Relaxed structures from a DFT study of Fe on Bi's site in SrBi2Ta2O9 (Cmc21)

They can include metastable forms and reference structures, such as a clean host or a free molecule. Learned potentials proposed many of the starting structures, and made any amorphous part.

A periodic cell (Bi15FeO72Sr8Ta16, charge +3), relaxed in HSE06 with forces of up to 0.29 eV/Å left:
112
Lattice="0 0 -11.1166 0 11.1055 -5.5583 12.5713 -2.7764 0" pbc="T T T"
O 10.561 8.375 -15.518
O 1.683 8.335 -15.436
O 6.291 8.561 -15.201
O 3.941 7.374 -14.151
O 8.676 4.557 -14.084
Ta 10.515 4.172 -13.986
O 0.043 6.668 -14.034
Ta 2.086 6.946 -13.997
Sr 0.024 9.755 -14.021
Bi 5.009 3.971 -13.465
Bi 7.563 6.74 -13.439
Bi 4.975 9.467 -13.356
O 1.712 2.747 -12.664
O 10.48 2.699 -12.726
O 2.256 5.474 -12.711
O 1.71 8.302 -12.657
O 10.42 8.266 -12.74
O 10.914 5.518 -12.648
O 6.351 5.35 -12.336
O 6.241 8.13 -12.32
O 6.047 2.603 -12.095
O 3.952 9.316 -11.367
O 8.668 0.956 -11.306
O 0.076 4.462 -11.342
O 8.666 6.458 -11.322
Ta 2.095 9.733 -11.255
O 0.012 9.989 -11.336
Sr 12.569 -1.45 -11.229
Ta 10.474 1.355 -11.232
O 3.93 3.481 -11.177
Ta 1.975 4.157 -11.222
Sr 0.009 6.974 -11.226
Ta 10.518 6.954 -11.245
Bi 7.727 -1.696 -10.935
O 4.899 0.714 -10.818
Bi 7.661 4.429 -10.737
Fe 4.982 2.221 -10.618
Bi 5.034 7.093 -10.642
O 10.511 2.823 -9.967
O 2.051 0.012 -9.942
O 10.956 0.039 -9.884
O 1.565 2.802 -9.893
O 2.19 5.574 -9.939
O 10.912 5.604 -9.877
O 1.726 8.364 -9.895
O 10.437 8.393 -9.947
O 6.17 2.852 -9.615
O 6.346 5.636 -9.57
O 6.28 8.42 -9.531
O 3.905 1.944 -8.913
O 8.645 -1.048 -8.756
O 8.668 4.528 -8.595
O 0.029 6.694 -8.568
Ta 10.464 -1.366 -8.482
O 0.038 1.155 -8.46
Ta 2.109 1.424 -8.516
Ta 10.523 4.17 -8.477
Ta 2.084 6.963 -8.454
O 3.948 7.364 -8.514
Sr 0.019 9.73 -8.457
Sr -0.001 4.163 -8.419
Bi 7.591 6.66 -7.932
Bi 5.015 4.017 -7.75
Bi 4.963 9.438 -7.838
Bi 7.61 1.233 -7.69
O 2.223 -0.034 -7.191
O 10.51 2.723 -7.189
O 2.101 5.506 -7.16
O 10.493 8.285 -7.168
O 10.814 -0.037 -7.105
O 1.8 2.748 -7.11
O 10.868 5.509 -7.097
O 1.664 8.282 -7.111
O 6.331 -0.167 -6.793
O 6.333 8.16 -6.771
O 6.313 2.664 -6.716
O 6.341 5.421 -6.739
O 8.632 1.118 -5.839
O 12.57 1.587 -5.781
O 3.975 3.846 -5.761
O 3.889 9.194 -5.838
O 0.011 9.918 -5.783
Sr 0.023 1.405 -5.718
Ta 10.54 1.397 -5.671
Ta 2.11 4.152 -5.674
O 8.646 6.667 -5.736
Sr 0.02 6.922 -5.67
Ta 10.529 6.899 -5.672
Ta 2.071 9.685 -5.673
Bi 4.99 7.127 -5.083
Bi 7.529 -1.232 -5.005
Bi 5.035 1.541 -4.984
Bi 7.55 4.367 -5.027
O 2.115 0.051 -4.395
O 10.524 2.83 -4.387
O 2.094 5.591 -4.376
O 10.847 0.036 -4.33
O 1.709 2.804 -4.335
O 10.906 5.565 -4.311
O 6.301 0.12 -3.915
O 6.248 2.953 -3.874
O 6.292 5.708 -3.931
O 0.003 1.163 -2.997
O 3.928 1.772 -3.029
Ta 10.511 -1.375 -2.887
O 8.648 -0.946 -2.913
Ta 2.077 1.388 -2.89
Sr 0.011 4.162 -2.915
Bi 7.484 1.112 -2.108
O 2.094 -0.071 -1.621
O 10.935 -0.027 -1.527
O 6.37 -0.298 -0.995

A periodic cell (Bi15FeO72Sr8Ta16, charge +3, net moment 2 μB), relaxed in HSE06 with forces of up to 0.13 eV/Å left:
112
Lattice="0 0 -11.1166 0 11.1055 -5.5583 12.5713 -2.7764 0" pbc="T T T"
Bi 7.714 9.309 -16.553
O 10.578 8.38 -15.495
O 1.685 8.345 -15.433
O 6.285 8.516 -15.201
O 3.937 7.362 -14.151
O 8.674 4.547 -14.092
Ta 10.513 4.173 -13.986
O 0.04 6.673 -14.036
Ta 2.077 6.952 -13.993
Sr 0.022 9.759 -14.024
Bi 5.014 3.956 -13.472
Bi 7.537 6.755 -13.483
Bi 4.973 9.466 -13.363
O 10.478 2.712 -12.716
O 1.73 2.751 -12.659
O 2.231 5.481 -12.711
O 1.709 8.308 -12.654
O 10.432 8.273 -12.724
O 10.916 5.522 -12.649
O 6.368 5.334 -12.362
O 6.236 8.121 -12.332
O 5.97 2.54 -12.141
O 3.957 9.317 -11.365
O 8.656 0.984 -11.307
O 0.057 4.463 -11.349
O 8.674 6.433 -11.306
Ta 2.103 9.736 -11.25
O 0.015 9.988 -11.335
Sr 12.562 -1.441 -11.229
Ta 10.459 1.359 -11.227
Ta 1.95 4.167 -11.219
Sr 0.011 6.977 -11.22
Ta 10.539 6.957 -11.248
O 3.922 3.547 -11.125
O 4.743 0.755 -10.796
Bi 7.709 4.49 -10.774
Fe 4.945 2.288 -10.554
Bi 5.024 7.093 -10.62
O 10.512 2.823 -9.956
O 2.043 0.018 -9.935
O 10.942 0.037 -9.876
O 1.551 2.812 -9.895
O 2.147 5.589 -9.946
O 10.924 5.604 -9.878
O 1.733 8.373 -9.889
O 10.455 8.384 -9.939
O 6.214 2.709 -9.624
O 6.36 5.627 -9.587
O 6.29 8.416 -9.52
O 3.874 2.004 -8.917
O 8.641 -1.036 -8.661
O 8.678 4.548 -8.614
O 0.02 6.71 -8.557
Ta 10.445 -1.355 -8.473
Ta 2.083 1.426 -8.506
Ta 10.534 4.177 -8.474
O 3.954 7.315 -8.534
O 0.065 1.163 -8.444
Sr 12.567 1.398 -8.417
Ta 2.092 6.967 -8.449
Sr 0.026 9.731 -8.448
Bi 7.6 6.629 -7.949
Bi 5.008 9.477 -7.818
Bi 7.624 1.2 -7.702
Bi 5.006 4.015 -7.707
O 2.235 -0.031 -7.188
O 10.515 2.737 -7.177
O 2.096 5.51 -7.166
O 10.496 8.306 -7.152
O 10.843 -0.026 -7.099
O 1.803 2.754 -7.097
O 10.852 5.526 -7.092
O 1.681 8.289 -7.107
O 6.321 -0.171 -6.806
O 6.325 8.107 -6.755
O 6.313 2.642 -6.724
O 6.359 5.4 -6.741
O 8.643 1.104 -5.841
O 3.977 3.885 -5.774
O 0.012 4.384 -5.78
O 3.904 9.197 -5.819
O 0.016 9.925 -5.785
Sr 0.027 1.409 -5.712
Ta 10.542 1.397 -5.671
Ta 2.093 4.163 -5.67
O 8.645 6.714 -5.721
Sr 0.021 6.938 -5.67
Ta 10.531 6.911 -5.664
Ta 2.084 9.696 -5.667
Bi 4.953 7.108 -5.083
Bi 7.537 -1.242 -5.007
Bi 5.036 1.514 -5.007
Bi 7.547 4.346 -5.024
O 2.107 0.056 -4.398
O 10.525 2.83 -4.382
O 2.09 5.606 -4.379
O 10.879 0.041 -4.332
O 1.715 2.817 -4.328
O 10.903 5.57 -4.311
O 6.296 0.116 -3.943
O 6.238 2.953 -3.897
O 6.289 5.697 -3.936
O 3.93 1.754 -3.055
O 8.67 -0.944 -2.976
O 0.012 1.168 -2.99
Ta 10.522 -1.37 -2.89
Ta 2.085 1.391 -2.884
Sr 0.011 4.167 -2.91
Bi 7.477 1.107 -2.098
O 2.105 -0.07 -1.62
O 10.925 -0.017 -1.528
O 6.485 -0.433 -1.108

A periodic cell (Bi15FeO72Sr8Ta16, charge +5, net moment 4 μB), relaxed in HSE06 with forces of up to 0.28 eV/Å left:
112
Lattice="0 0 -11.1166 0 11.1055 -5.5583 12.5713 -2.7764 0" pbc="T T T"
Bi 7.886 9.062 -16.414
O 1.653 8.335 -15.456
O 10.645 8.405 -15.498
O 6.368 8.345 -15.151
O 3.93 7.369 -14.179
O 8.637 4.428 -14.088
O 0.031 6.691 -14.053
Ta 10.511 4.165 -13.991
Ta 2.056 6.957 -14.011
Sr 0.005 9.749 -14.025
Bi 4.956 3.997 -13.487
Bi 7.506 6.729 -13.474
Bi 4.975 9.483 -13.336
O 10.522 2.707 -12.734
O 1.75 2.761 -12.666
O 2.238 5.49 -12.728
O 10.877 5.521 -12.658
O 1.706 8.31 -12.671
O 10.49 8.274 -12.732
O 6.285 5.349 -12.317
O 6.23 8.093 -12.324
O 5.905 2.459 -12.216
O 6.253 -0.074 -11.603
O 8.632 1.09 -11.403
O 3.961 9.301 -11.39
Sr 12.565 -1.426 -11.252
O 0.074 4.449 -11.33
O 8.658 6.474 -11.299
Ta 2.088 9.729 -11.26
O 0.03 9.989 -11.345
Ta 10.439 1.356 -11.245
Ta 1.971 4.179 -11.232
Sr 12.568 4.198 -11.24
Ta 10.515 6.962 -11.244
O 3.974 3.648 -11.147
Bi 7.708 4.473 -10.748
Bi 5.025 7.033 -10.746
O 5.671 0.427 -10.598
Fe 4.957 2.293 -10.625
O 1.979 -0.009 -9.971
O 10.52 2.839 -9.974
O 10.898 0.037 -9.876
O 1.623 2.824 -9.898
O 2.151 5.618 -9.948
O 10.919 5.61 -9.881
O 1.738 8.38 -9.895
O 10.432 8.399 -9.94
O 6.185 2.91 -9.669
O 6.359 5.674 -9.586
O 6.242 8.379 -9.546
O 3.963 1.768 -9.281
O 8.61 -1.194 -8.677
O 8.64 4.531 -8.66
Ta 10.424 -1.371 -8.478
Ta 2.061 1.386 -8.541
Ta 10.487 4.162 -8.497
O 0.014 6.724 -8.529
Ta 2.031 6.947 -8.461
O 3.937 7.385 -8.471
Sr 0.003 9.741 -8.473
O 0.132 1.199 -8.427
Sr 12.568 1.38 -8.44
Bi 7.541 6.717 -8.019
Bi 4.843 9.266 -7.935
Bi 7.587 1.22 -7.655
Bi 5.034 4.088 -7.683
O 2.295 -0.045 -7.231
O 10.484 2.737 -7.195
O 2.111 5.511 -7.171
O 10.478 8.323 -7.163
O 10.803 -0.032 -7.122
O 1.969 2.745 -7.148
O 10.746 5.533 -7.091
O 1.649 8.3 -7.12
O 6.344 5.48 -6.758
O 6.344 8.251 -6.812
O 6.304 -0.162 -6.72
O 6.318 2.688 -6.712
O 8.62 1.123 -5.807
O 0.012 4.334 -5.837
O 12.539 7.139 -5.818
O 3.892 9.184 -5.818
Sr 0.016 1.417 -5.71
Ta 10.545 1.392 -5.685
O 4.02 3.915 -5.705
Ta 2.125 4.15 -5.676
Sr 0.002 6.906 -5.684
Ta 10.572 6.909 -5.682
Ta 2.08 9.668 -5.691
O 8.605 6.973 -5.586
Bi 4.994 1.501 -4.958
Bi 7.529 4.298 -4.985
Bi 4.943 7.086 -5.043
Bi 7.529 -1.215 -4.937
O 2.123 0.063 -4.421
O 1.705 2.81 -4.357
O 10.556 2.824 -4.402
O 2.076 5.597 -4.392
O 10.848 0.04 -4.338
O 10.847 5.569 -4.322
O 6.219 5.59 -3.898
O 6.282 0.122 -3.804
O 6.293 2.882 -3.849
O 3.907 1.789 -3.075
O 0.005 1.184 -2.992
Ta 10.49 -1.353 -2.886
O 8.625 -0.901 -2.905
Ta 2.057 1.388 -2.894
Sr 0.012 4.168 -2.92
Bi 7.508 1.308 -2.248
O 2.099 -0.073 -1.634
O 10.924 -0.01 -1.528

A periodic cell (Bi15FeO72Sr8Ta16, charge +4, net moment 5 μB), relaxed in HSE06 with forces of up to 0.26 eV/Å left:
112
Lattice="0 0 -11.1166 0 11.1055 -5.5583 12.5713 -2.7764 0" pbc="T T T"
Bi 7.876 9.071 -16.404
O 1.649 8.343 -15.455
O 10.673 8.406 -15.503
O 6.346 8.362 -15.167
O 3.928 7.348 -14.184
O 8.637 4.457 -14.063
O 0.021 6.697 -14.06
Ta 10.506 4.17 -13.986
Ta 2.054 6.959 -14.02
Sr 0.011 9.757 -14.014
Bi 4.931 4.008 -13.443
Bi 7.53 6.696 -13.423
Bi 4.976 9.489 -13.343
O 10.513 2.707 -12.742
O 1.691 2.756 -12.673
O 2.204 5.492 -12.737
O 10.886 5.526 -12.652
O 1.711 8.309 -12.675
O 10.521 8.272 -12.736
O 6.261 5.375 -12.276
O 6.233 8.107 -12.326
O 5.975 2.543 -12.141
O 8.64 1.092 -11.397
O 3.961 9.289 -11.403
O 0.041 4.451 -11.334
O 8.656 6.527 -11.31
Ta 2.084 9.736 -11.257
O 0.061 9.999 -11.344
Sr 12.568 -1.421 -11.245
Ta 10.458 1.36 -11.244
O 3.899 3.653 -11.242
Ta 1.975 4.176 -11.235
Sr 0.004 6.974 -11.242
Ta 10.487 6.956 -11.242
O 5.589 0.34 -10.767
Bi 5.041 7.035 -10.77
Bi 7.635 4.339 -10.651
Fe 4.969 2.308 -10.599
O 2.004 0 -9.976
O 10.503 2.847 -9.976
O 10.898 0.041 -9.871
O 1.613 2.825 -9.9
O 2.126 5.619 -9.949
O 10.928 5.616 -9.882
O 1.744 8.38 -9.89
O 10.441 8.404 -9.945
O 6.249 8.373 -9.556
O 6.295 2.955 -9.503
O 6.334 5.67 -9.544
O 3.976 1.806 -9.206
O 8.623 -1.238 -8.704
O 8.653 4.545 -8.652
Ta 10.442 -1.377 -8.478
Ta 2.088 1.394 -8.541
Ta 10.502 4.164 -8.494
O 0.004 6.72 -8.529
Ta 2.037 6.946 -8.457
O 3.931 7.368 -8.464
Sr 0.003 9.745 -8.478
O 0.138 1.202 -8.432
Sr 0.006 4.15 -8.43
Bi 7.562 6.728 -8.025
Bi 4.85 9.249 -7.939
Bi 5.128 4.064 -7.779
Bi 7.585 1.246 -7.657
O 2.308 -0.038 -7.234
O 10.47 2.736 -7.199
O 2.101 5.509 -7.166
O 10.49 8.317 -7.17
O 10.79 -0.035 -7.121
O 1.952 2.749 -7.143
O 10.752 5.533 -7.086
O 1.636 8.295 -7.122
O 6.409 5.447 -6.768
O 6.333 8.21 -6.822
O 6.296 -0.154 -6.748
O 6.335 2.682 -6.659
O 8.618 1.116 -5.798
O 12.557 1.56 -5.828
O 12.547 7.143 -5.819
O 3.879 9.165 -5.838
Sr 0.015 1.421 -5.714
Ta 10.545 1.397 -5.679
O 4.02 3.884 -5.665
Ta 2.166 4.143 -5.679
Sr 0.006 6.899 -5.678
Ta 10.577 6.914 -5.68
Ta 2.079 9.672 -5.696
O 8.618 7.004 -5.579
Bi 7.519 4.28 -4.976
Bi 4.96 7.058 -5.044
Bi 7.52 -1.2 -4.949
Bi 4.982 1.537 -4.944
O 2.154 0.071 -4.419
O 1.698 2.81 -4.356
O 10.533 2.837 -4.402
O 2.062 5.601 -4.399
O 10.84 0.042 -4.331
O 10.848 5.576 -4.32
O 6.231 5.596 -3.902
O 6.272 0.12 -3.818
O 6.288 2.88 -3.82
O 0.003 1.172 -3.011
O 3.905 1.813 -3.031
Ta 10.488 -1.356 -2.889
O 8.62 -0.918 -2.908
Ta 2.05 1.397 -2.893
Sr 0.009 4.175 -2.923
Bi 7.495 1.29 -2.218
O 2.092 -0.072 -1.638
O 10.918 -0.019 -1.53
O 6.228 -0.098 -0.665

A periodic cell (Bi15FeO72Sr8Ta16, net moment 5 μB), relaxed in DD-RSH-CAM:
112
Lattice="0 0 -11.1166 0 11.1055 -5.5583 12.5713 -2.7764 0" pbc="T T T"
O 10.54 8.352 -15.498
O 6.169 8.577 -15.13
O 8.686 4.521 -14.155
O 0.01 6.679 -14.07
O 3.878 7.338 -14.147
Ta 10.521 4.167 -14.025
Ta 2.06 6.931 -14.015
Sr 0.011 9.741 -14.036
Bi 7.486 6.719 -13.411
Bi 4.97 9.524 -13.411
Bi 4.946 3.838 -13.246
O 10.505 2.726 -12.731
O 2.133 5.48 -12.711
O 10.897 5.518 -12.679
O 1.675 8.288 -12.676
O 10.484 8.283 -12.731
O 6.184 8.129 -12.366
O 6.341 5.307 -12.327
O 6.024 2.392 -12.141
O 8.684 1.002 -11.386
O 0.001 4.398 -11.352
O 3.893 9.316 -11.368
O 0.019 9.967 -11.372
Sr 12.55 -1.433 -11.254
Ta 10.515 1.371 -11.253
O 8.691 6.54 -11.327
Sr 0.004 6.915 -11.254
Ta 10.52 6.931 -11.258
Ta 2.062 9.708 -11.262
O 3.873 3.601 -11.228
Ta 2.053 4.114 -11.229
Bi 7.456 -1.087 -10.642
Bi 7.632 4.457 -10.571
Bi 5.03 7.161 -10.633
Fe 5.265 1.914 -10.359
O 1.952 -0.022 -9.951
O 10.5 2.801 -9.951
O 10.907 0.012 -9.905
O 1.58 2.783 -9.903
O 2.063 5.554 -9.942
O 10.937 5.573 -9.913
O 1.678 8.344 -9.91
O 10.532 8.351 -9.947
O 6.274 0.377 -9.691
O 6.392 5.817 -9.553
O 6.207 8.557 -9.576
O 6.33 3.115 -9.403
O 3.893 1.706 -8.988
O 8.681 -0.975 -8.583
O 8.722 4.607 -8.6
O 0.005 6.685 -8.57
O 3.891 7.29 -8.599
Ta 10.49 -1.374 -8.475
O 0.024 1.156 -8.497
Ta 2.091 1.386 -8.533
Sr 0.01 4.154 -8.453
Ta 10.545 4.175 -8.47
Ta 2.061 6.94 -8.477
Sr 0.001 9.731 -8.476
Bi 4.989 9.506 -7.872
Bi 7.498 1.229 -7.848
Bi 5.067 4.068 -7.801
Bi 7.57 6.795 -7.826
O 2.155 -0.041 -7.195
O 10.521 2.736 -7.175
O 2.064 5.513 -7.163
O 10.488 8.284 -7.173
O 10.894 -0.035 -7.119
O 1.814 2.732 -7.148
O 10.915 5.51 -7.118
O 1.66 8.28 -7.131
O 6.315 -0.174 -6.829
O 6.378 5.386 -6.792
O 6.183 8.123 -6.798
O 6.188 2.605 -6.739
O 8.677 1.031 -5.831
O 3.927 3.855 -5.75
O 0.018 4.355 -5.808
O 8.693 6.533 -5.806
O 12.553 7.145 -5.81
O 3.867 9.306 -5.815
Sr 0.022 1.386 -5.725
Ta 10.51 1.367 -5.7
Ta 2.086 4.146 -5.688
Sr 0.004 6.896 -5.687
Ta 10.521 6.918 -5.69
Ta 2.043 9.674 -5.695
Bi 7.528 -1.147 -5.084
Bi 4.997 7.176 -5.073
Bi 5.005 1.629 -5.03
Bi 7.527 4.368 -5.001
O 2.058 0.023 -4.393
O 10.903 0.016 -4.353
O 1.69 2.781 -4.355
O 10.547 2.801 -4.394
O 2.041 5.567 -4.373
O 10.913 5.561 -4.336
O 1.656 8.316 -4.349
O 6.337 0.221 -4.032
O 6.351 5.791 -4.009
O 6.198 2.969 -3.896
O 8.686 -0.995 -3.078
O 0.001 1.153 -2.993
O 3.877 1.751 -3.012
Ta 10.504 -1.378 -2.919
Ta 2.043 1.378 -2.905
Sr 0.001 4.159 -2.917
Bi 7.469 1.199 -2.233
O 2.045 -0.061 -1.618
O 10.9 -0.041 -1.564
O 1.673 2.741 -1.566
O 6.367 -0.292 -1.312
